Calculated properties

La4YSn3(101) surface in I4/mcm (13.9 Å thick film) was studied in HISS, where its theoretical bandgap energy equals 0.0 eV.
Within r²SCAN, silver sulfite(001) surface in P2_1/c (9.4 Å thick film) is found to have a theoretical bandgap energy of 2.9 eV. Measurements on bulk Ag2SO3 (P21/c) find an optical gap of 3.31 eV (powder, UV-vis diffuse reflectance).
Within HSE06, rutile tungsten dioxide(101) surface in P4_2/mnm (4.7 Å thick film) (remark: doubtful) is found to have a theoretical bandgap energy of 0.5 eV.
A (001) slab of Zn3In (thickness of about 8 Å, with substitution of the outermost In by Al) was studied in HSE12s, where its theoretical bandgap energy equals 0.0 eV.
Within r²SCAN, ThIr2Ge2 in P4/nmm is found to have a theoretical bandgap energy of 0.0 eV.
Sn3SSe5 in P31m was studied in HSE06+D3(BJ), where its theoretical bandgap energy equals 1.5 eV. Measurements on Sn3SSe5 (alloy, P-3m1) find an optical gap of 1.41 eV (300 K, piezoreflectance).
The (111) surface of vacancy-ordered double perovskite K2TiCl6 in Fm-3m (16.9 Å film) was studied in HISS, where its theoretical bandgap energy equals 4.2 eV.
Zn2HfO4(010) surface in Pbam (14.4 Å thick film) was studied in PBEsol, where its theoretical bandgap energy equals 2.7 eV.
CaAuBi2 in P4/nmm was studied in r2SCAN+SOC, where its theoretical bandgap energy equals 0.0 eV.
Cs2MnSnTe4(001) surface in Fddd (12.7 Å thick film) was studied in HSE06, where its theoretical bandgap energy equals 1.7 eV.
LiH3Si2O6 in Fdd2 was studied in DD-r2SCANH, where its theoretical bandgap energy equals 9.9 eV.
ZrTa2MoS8 in Pmm2 was studied in r2SCAN+rVV10, where its theoretical bandgap energy equals 0.0 eV.
Within HISS, La6GeTe3S2(010) surface in C2/m (19.3 Å thick film) is found to have a theoretical bandgap energy of 0.0 eV.
Within HSE03, PuNiC2(010) surface in Amm2 (6.8 Å thick film) is found to have a theoretical bandgap energy of 0.0 eV.
Within r2SCAN+D3(BJ), a two-dimensional (2D) nanosheet of SbAt3 in R-3 (1L) is found to have a theoretical bandgap energy of 2.0 eV.
A two-dimensional (2D) nanosheet of manganese(II) fluorosulfate in P-3 (1L) was studied in LDA+U, where its theoretical bandgap energy equals 4.8 eV.
The (100) surface of Au2Ag in Cmcm (10.2 Å film) was studied in HSE06, where its theoretical bandgap energy equals 0.0 eV.
CaGaI3(110) surface in C2/m (12.9 Å thick film) was studied in LDA, where its theoretical bandgap energy equals 3.0 eV.
BeCdSnSiP4 in I-4 was studied in vdW-DF3-opt1, where its theoretical bandgap energy equals 0.7 eV.
Within LDA, Ag2Cu5 in I4/mmm is found to have a theoretical bandgap energy of 0.0 eV.
ordered AlAs0.5Sb0.5(11-20) surface in P3m1 (4.2 Å thick film) was studied in HSE06, where its theoretical bandgap energy equals 2.3 eV.
Nb8In(100) surface in I4/mmm (9.8 Å thick film) was studied in HSE06, where its theoretical bandgap energy equals 0.0 eV.
Within HISS, a (010) slab of barium magnesium fluoride (slab thickness of about 7 Å) is found to have a theoretical bandgap energy of 9.8 eV.
The (010) surface of Mg3Ga2Al in Ibam (21.3 Å film) was studied in PBEsol, where its theoretical bandgap energy equals 0.0 eV.